Simulation summary

Calculations on Sc2CS (R-3m) with r2SCAN meta-GGA yield a volume of 15.3 Å³/atom.

Calculations on Sc2Hf5ZrN8 (I4/mmm) (under 6 GPa pressure) with r2SCAN meta-GGA yield a volume of 11.3 Å³/atom.

With PET-OMat-S (machine-learned potential), we obtain for RuPt4NiSi4 (Amm2) (ε_[100] = +1%, uniaxial) a volume of 14.5 Å³/atom.

With DFT (PBEsol), we obtain for Ag2Al3 (I4/mmm) a volume of 16.6 Å³/atom.

With DFT (PBEsol), we obtain for Mn2FeCoNi2 (P3m1) a volume of 11.3 Å³/atom.

Calculations on HgGaSbTe (R3m) with r2SCAN50 yield a volume of 30.5 Å³/atom.

With DFT-LDA, we obtain for LiTiSe2 (P-3m1) (under 4 GPa pressure) a volume of 16.2 Å³/atom.

Calculations on CH6F6N3As (R-3m) (under 1.5 GPa pressure) with r2SCAN+D3(BJ) yield a volume of 8.8 Å³/atom.

With HSE03+SOC, we obtain for BeCu3Te4 (P-43m) a volume of 24.5 Å³/atom.

Calculations on BeP2 (P21/c) (under 2.5 GPa pressure) with DFT (PBEsol) yield a volume of 15.6 Å³/atom.

Calculations on Li2AgAsSeS3 (Cm) with DFT (PBEsol) yield a volume of 21.2 Å³/atom.

Calculations on Pb3Hg2S5 (I4/mmm) with DFT (PBEsol) yield a volume of 23.7 Å³/atom.

With rVV10, we obtain for CS14 (R-3m) (under 6 GPa pressure) a volume of 20.4 Å³/atom. Experimentally, CS14 (R-3m) at ambient pressure has a volume of 25.30 Å³/atom (diffraction).

Calculations on Ag2Zn3Ga3 (R32) with r2SCAN meta-GGA yield a volume of 16.1 Å³/atom.

Calculations on YSc2In2N5 (R3m) (ε_[0001] = +0.75%, uniaxial) with r2SCAN meta-GGA yield a volume of 12.6 Å³/atom.

With DFT (PBEsol), we obtain for MoAs2 (C2/m) a volume of 16.6 Å³/atom. Experimentally, MoAs2 (C2) has a volume of 16.77 Å³/atom (diffraction).